At the r2SCAN level, orthorhombic GeSc$_{2}$SeTe$_{3}$ [Imm2, No. 44] shows a cell volume per atom of 28.1 Å^3/atom.
According to LDA, rock-salt SnSe (uniaxial strain ε = +0.75% along [001]) has a wavenumber of the lowest-lying optical phonon at the Brillouin zone centre (negative if imaginary) of 41.44 1/cm.
At the GFN1-xTB (tight binding) level, tetragonal GaAl$_{7}$As$_{8}$ [P$\bar{4}$m2, No. 115] ((001) biaxial strain, ε = +2%) shows an E(ε) − E(0) of 3.949 meV atom⁻¹ and a mean in-plane stress (negative in compression) of 1.401 GPa.
According to PBEsol, tetragonal HfO$_{2}$ has a cell volume per atom of 10.8 Å^3/atom. Experiment gives HfO2 (P21/c) a volume of 11.53 Å³/atom (diffraction).
At the PET-MAD-S 1.6+D3(BJ) (machine-learned potential) level, rhombohedral Al$_{2}$TeSe [R3m, No. 160] (remark: without LO-TO splitting) shows a highest-frequency Γ mode without LO–TO splitting of 439 1/cm.
According to r2SCAN, monoclinic MgCd$_{2}$ZnTe$_{4}$ [Pm, No. 6] (P = 6 GPa) has a longest center-to-vertex distance in the Zn coordination polyhedron of 2.602 Å and a relative volume change of -10.66 %.
According to MACE-MPA-0 (machine-learned potential), rutile-type ZrO$_{2}$ [P4$_{2}$/mnm, No. 136] has an incompressibility of 196 GPa. Experimentally, ZrO2 (P21/c) has a bulk modulus of 159 GPa (powder, 298 K, synchrotron X-ray diffraction under hydrostatic pressure).
According to optB86b-vdW, a free-standing 2D crystal of WSe$_{2}$ (remark: without LO-TO splitting) has a highest-frequency Γ mode without LO–TO splitting of 302 1/cm.
At the r2SCAN level, rhombohedral NbSSe [R3m, No. 160] ((0001) biaxial strain, ε = +1.6%) shows a theoretical E$_{g}$ of 0.00 eV.
At the PBEsol level, β-Sn [I41/amd] shows a wavenumber of the lowest-lying optical phonon at the Brillouin zone centre (negative if imaginary) of 42.23 1/cm.
At the PBEsol+D3 level, cubic Na$_{2}$O [Pn$\bar{3}$m, No. 224] shows a second-order elastic constant C$_{11}$ of 22.21 GPa, a second-order elastic constant C$_{12}$ of 33.55 GPa and a second-order elastic constant C$_{44}$ of 12.43 GPa.
At the r2SCAN level, Pb5Ge11 [P3m1] (+2% biaxial strain in the (0001) plane) shows a density of electronic states g(E) within roughly 0.4 eV on either side of the Fermi level of 0.155 states/eV per atom, an E(ε) − E(0) of 6.784 meV atom⁻¹ and a mean in-plane stress (negative in compression) of 1.998 GPa.
According to r2SCAN, a sheet of GeBi2Se2Te2 (remark: doubtful) has a CBM depth below vacuum of 4.07 eV.
According to PBE0, rutile SnO$_{2}$ has a theoretical E$_{g}$ of 3.10 eV. Experimentally, SnO2 (P42/mnm) has a band gap of 3.8 eV (rutile, powder, UV-vis-NIR diffuse reflectance).
At the PBE level, Ta5NbC2N4 [Cm] shows an a-axis length of 10.52 Å, a b-axis length of 5.867 Å, a c-axis length of 5.264 Å, a volumetric mass density of 12.66 g/cc, an average distance from each atom to its closest neighbor of 2.101 Å and a conventional unit-cell parameter β of 119.5 degrees.
At the PBEsol level, Ge7Si [Pmm2] (-3% biaxial strain in the (100) plane) shows a theoretical E$_{g}$ of 0.00 eV.